Task: estimate the DFT-LDA result for ScAu4Sn (#191) (cell parameters taken from YAu4Sn).
Answer: density of states within about 0.2 eV of the Fermi energy 0.480 states/eV per atom

Q: What does WC give for Hf3TaPd2 (#99) (remark: doubtful: the result may owe much to the strain of another method's geometry)?
A: The density of states within about 0.2 eV of the Fermi energy is 0.617 states/eV per atom.

Q: What does rev-vdW-DF2 give for Hf3TaN4 (#25) (+2.25% axial strain along [100] at fixed cross-section)?
A: The density of states within about 0.2 eV of the Fermi energy is 0.315 states/eV per atom.

Q: What does DFT (PBEsol) give for Sr3CaAu (#221)?
A: The density of states within about 0.2 eV of the Fermi energy is 0.814 states/eV per atom, the G_VRH is 11.31 GPa, the Young's modulus (Voigt–Reuss–Hill average) is 28.88 GPa, the single-crystal elastic constant C11 is 44.51 GPa, the single-crystal elastic constant C12 is 10.01 GPa and the single-crystal elastic constant C44 is 8.48 GPa.

Task: estimate the r2SCAN meta-GGA result for Pd2AgZn (Fm-3m).
Answer: density of states within about 0.2 eV of the Fermi energy 0.186 states/eV per atom and mean Fermi speed 9.656 10⁵ m/s

Task: estimate the DFT (PBEsol) result for Ni3Sn (#139) ((110) biaxial strain, ε = -1%).
Answer: density of states within about 0.2 eV of the Fermi energy 0.629 states/eV per atom, mean Fermi speed 4.041 10⁵ m/s, E_strain 2.151 meV/atom and mean in-plane stress σ_∥ (positive = tensile) -2.830 GPa

Task: estimate the DFT (PBEsol) result for Y2Fe2CSi2 (C2/m).
Answer: density of states within about 0.2 eV of the Fermi energy 0.466 states/eV per atom

Task: estimate the DFT-LDA result for VSn2S3Se3 (#146) ((0001) biaxial strain, ε = +2.4%).
Answer: density of states within about 0.2 eV of the Fermi energy 0.305 states/eV per atom

Q: What does LDA (VWN) give for V6WGe (#200)?
A: The density of states within about 0.2 eV of the Fermi energy is 0.863 states/eV per atom.

Experimentally, LaCo2P2 (I4/mmm) at ambient pressure has an ordered moment of 0.46 μB (single crystal, for Co, 2 K, spontaneous magnetisation per Co).
Q: What does HSE06 hybrid DFT give for ThCr2Si2-type LaCo2P2 (I4/mmm) (at 6 GPa)?
A: The density of states within about 0.2 eV of the Fermi energy is 0.408 states/eV per atom, the spin polarisation in the vicinity of the Fermi level is 12.73 % and the largest local magnetic moment (spin contribution) is 0.888 μB.

Q: What does AM05 give for CaPt3Cu2 (P6/mmm) (on the lattice of BaPt3Cu2) (remark: doubtful)?
A: The density of states within about 0.2 eV of the Fermi energy is 0.609 states/eV per atom.

Q: What does HSE06 hybrid DFT give for HfNbS2Te2 (#156)?
A: The density of states within about 0.2 eV of the Fermi energy is 0.476 states/eV per atom.